Calculated properties

compound  space group  system  functional  volume [Å³/atom]  observed
Sn2Si6C7Ge  P3m1  -  PET-MAD-S 1.6 (machine-learned potential)  12.8  -
Cr2F5  C2/c  spins alternating (110) planes  PBE  13.5  Cr2F5 (C2/c): volume 12.87 Å³/atom (diffraction)
La2TiGaO6  P4/mmm  -  MACE-MPA-0 (machine-learned potential)  12.2  -
LaIrPb3  I4mm  -  PBEsol  28.1  -
SnWO5  Pmn21  -3% uniaxial strain along [100]  PET-OMat-S (machine-learned potential)  14.4  -
Ba2ScSbO6  P4/mmm  -  r²SCAN  14.0  -
LiZnP  F-43m  +0.75% uniaxial strain along [110]  PBE  16.0  unstrained LiZnP (F-43m): volume 16.08 Å³/atom (diffraction)
P2Se5  Fdd2  -  r²SCAN  30.4  P2Se5 (P21/c): volume 26.97 Å³/atom (295 K, diffraction)
LaYAl2O6  R32  -  PET-MAD-S 1.6+D3(BJ) (machine-learned potential)  10.4  -
CaCdMo2O8  I-4  +0.5% biaxial strain in the (100) plane  SevenNet-l3i5 (machine-learned potential)  13.4  -
ZrNb3O8  P2/m  -  PBEsol  12.0  -
YScAlN3  P21  -  PBE  13.9  -
TiRhPdSn  F-43m  at 15 GPa  MACE-MPA-0 (machine-learned potential)  15.3  -
alpha-quartz SiO2  P3221  -1.5% biaxial strain in the (0001) plane  PBEsol  12.5  unstrained SiO2 (P3221): volume 12.56 Å³/atom (298 K, diffraction)
PtNiTe2  R3m  -  optB88-vdW  22.1  -
CuGeO2  P4/nmm  -  rev-vdW-DF2  13.4  -